formula	symmetry	system	functional	remark	result	measured
tetragonal NbTi2Mg(110) surface	P4/mmm	9.3 Å film	r2SCAN meta-GGA	-	density of electronic states g(E) within roughly 0.2 eV on either side of the Fermi level 1.347 states/eV per atom	-
tetragonal Sn6InRh4(001) surface	I-42m	9.7 Å film	PET-MAD-S 1.6 (machine-learned potential)	-	surface energy 1.2 J m-2	-
hexagonal RhTiGe(11-20) surface	P6_3/mmc	8.6 Å film	r2SCAN meta-GGA	-	surface energy 1.8 J m-2	-
β-FeB	Pnma	-	PET-OMat-S (machine-learned potential)	-	heat of formation -0.4 eV/atom	formation enthalpy = -70 kJ/mol (approximate value)
AgNCO	P21/m	P substituting for O, 1 in 8	r2SCAN+D4	-	substitution energy 1.5 eV	-
MoO2	Fm-3m	(311) surface, 8.9 Å film	r2SCAN+D3(BJ)-ATM	-	surface energy 2.3 J m-2	-
Fe2PVO7	-	(010) thin film, about 8 Å thick ({11-20} on the underlying hexagonal axes), with Se for the outermost O	DFT (PBEsol)	-	nearest-neighbor distance averaged over all atoms 1.737 angstrom; thickness d from the bottommost to the topmost atom 8.493 angstrom; minimum distance d_min from a substitution site to any atom in the rest of the slab 2.354 angstrom	-
monoclinic ordered AlP0.625As0.375	Cm	-	r2SCAN+D3(BJ)-ATM	-	calculated largest spacing between adjacent energy levels near the Fermi level 2.107 eV; calculated energy of the lowest unoccupied state relative to the highest occupied state 2.107 eV	-
orthorhombic Cr5V(100) surface	Cmmm	12.0 Å film	HSE06 hybrid DFT	doubtful: it includes the strain energy of another functional's geometry	surface energy 3.7 J m-2	-
θ-Al2O3	C2/m	-	r2SCAN meta-GGA	-	calculated largest spacing between adjacent energy levels near the Fermi level 5.551 eV; calculated energy of the lowest unoccupied state relative to the highest occupied state 5.551 eV	band gap = 7.4 eV (θ)
rhombohedral Al2Mo3Ti3	R32	neutral C interstitial defect, 32-atom cell	r2SCAN meta-GGA	-	maximum host-atom displacement 0.396 angstrom	-
monoclinic SnNi6Se2	Cm	-	DFT (PBEsol)	-	density of electronic states g(E) within roughly 0.4 eV on either side of the Fermi level 0.724 states/eV per atom	-
monoclinic Sn3HfS6Se2	Pm	neutral vacant Sn site (next to 2 S and 4 Se), 24-atom cell, from the pure elements	PET-OMat-S+D3(BJ) (machine-learned potential)	-	defect formation energy 3.5 eV	-
rhombohedral AlMo4Nb2Ti	R-3m	Cr at the Mo position (14-fold site), 1 in 16	SOGGA	-	density of electronic states g(E) within roughly 0.4 eV on either side of the Fermi level 0.980 states/eV per atom; spin polarization near EF -1.25 %; total magnetic moment per cell 0.992 Bohr magnetons; largest atomic spin magnetic moment 1.082 Bohr magnetons	-
monoclinic GeSiCSn	Pm	neutral vacant Sn site (site 2 of 2), 32-atom cell	r2SCAN meta-GGA	-	density of electronic states g(E) within roughly 0.4 eV on either side of the Fermi level 0.220 states/eV per atom	-
tetragonal CaKAs	P4/nmm	-	HSE06 hybrid DFT	-	a-axis length 5.117 angstrom; lattice parameter c 7.706 angstrom; density ρ 2.537 g/cm^3; nearest-neighbor distance averaged over all atoms 3.078 angstrom; mean interatomic distance between arsenic and its 5 nearest neighbouring atoms 3.030 angstrom	-
HfCo6Ge4Si2	P312	-	HISS	doubtful: the cells may differ in a second way, such as a distortion that only some of them made, so their differences needn't come from the stated change	density of electronic states g(E) within roughly 0.4 eV on either side of the Fermi level 0.286 states/eV per atom	-
NiAs-type AlP	P63/mmc	Ge substituting for P, 1 in 24	DFT (PBEsol)	-	substitution energy 1.6 eV	-
Ti3Zn2O	P4132	-	HSE06 hybrid DFT	-	density of electronic states g(E) within roughly 0.4 eV on either side of the Fermi level 0.651 states/eV per atom	-
BiSeBr (bismuth selenobromide)	-	neutral vacant Br site in a sheet, 36-atom cell	sX-LDA	doubtful	electron affinity χ 5.3 eV	-
tetragonal ordered Cd0.25Zn0.75Se	P-4m2	Sb at the Zn position (site 1 of 2), 4.17% Sb	r2SCAN meta-GGA	-	a-axis length 4.118 angstrom; lattice parameter c 11.59 angstrom; average bond length at the dopant site (4 nearest neighbors) 2.810 angstrom; relative change in mean atomic volume 1.779 %	-
tetragonal ordered Zr0.25Ti0.75Au	P4mm	-	HSE06 hybrid DFT	-	density of electronic states g(E) within roughly 0.4 eV on either side of the Fermi level 0.401 states/eV per atom	-
Pb3Sn2SeTe4	Imm2	(010) surface, 12.6 Å film	HSE06 hybrid DFT	-	nearest-neighbor distance averaged over all atoms 2.964 angstrom; vertical distance between the film's topmost and bottommost nuclei 10.16 angstrom; minimum distance between any two atoms 2.847 angstrom	-
tetragonal SnAl3Hf12	P4/mmm	neutral antisite Sn on the Al sublattice (site 1 of 2), 32-atom cell, from the pure elements	MACE-MPA-0 (machine-learned potential)	-	defect formation energy 0.1 eV	-
Sn3Ge5	Pmm2	neutral Ge vacancy (site 1 of 3), 32-atom cell, Sn-rich	r2SCAN meta-GGA	-	defect formation energy 2.2 eV	-
rhombohedral ZnFeO3	R-3	Cd at the Zn position, 1 in 8	r2SCAN meta-GGA	-	a-axis length 5.040 angstrom; lattice parameter c 13.86 angstrom; relative change in mean atomic volume 2.232 %	-
trigonal AlMo2	P-3m1	neutral antisite Al on the Mo sublattice, 27-atom cell	r2SCAN meta-GGA	-	mean outward relaxation of the nearest neighbours around the defect 0.015 angstrom; maximum host-atom displacement 0.136 angstrom	-
chalcopyrite magnesium silicon arsenide	I-42d	Sn at the As position, 1 in 32	HSEsol	-	calculated largest spacing between adjacent energy levels near the Fermi level 0.898 eV; calculated energy of the lowest unoccupied state relative to the highest occupied state 0.898 eV; total magnetic moment per cell 1 Bohr magnetons; largest atomic spin magnetic moment 0.295 Bohr magnetons	undoped MgSiAs2 (I-42d): band gap = 1.83 eV
monoclinic Ga3Sr2	C2/c	Al at the Ga position (site 3 of 3), 1 in 18	r2SCAN meta-GGA	-	a-axis length 4.784 angstrom; unit-cell parameter b 27.00 angstrom; lattice parameter c 4.340 angstrom; average bond length at the dopant site (2 nearest neighbors) 2.556 angstrom; relative change in mean atomic volume 0.558 %	-
trigonal In7Mg2(0001) surface	P-31m	14.6 Å film	HSE06 hybrid DFT	doubtful: the k-mesh, or the interpolation on it, may be too coarse	density of electronic states g(E) within roughly 0.2 eV on either side of the Fermi level 0.369 states/eV per atom	-
triclinic La6As2P3S	P-1	C at the P position (site 2 of 2), 1 in 9	r2SCAN meta-GGA	-	a-axis length 4.284 angstrom; unit-cell parameter b 8.575 angstrom; lattice parameter c 9.585 angstrom; average bond length at the dopant site (6 nearest neighbors) 2.846 angstrom; relative change in mean atomic volume -1.205 %	-
tetragonal GaCu3La2Ge4	P-4m2	neutral antisite Ga on the Ge sublattice (site 3 of 3), 30-atom cell, from the pure elements	BEEF-vdW	doubtful: it includes the strain energy of another functional's geometry	defect formation energy 0.0 eV	-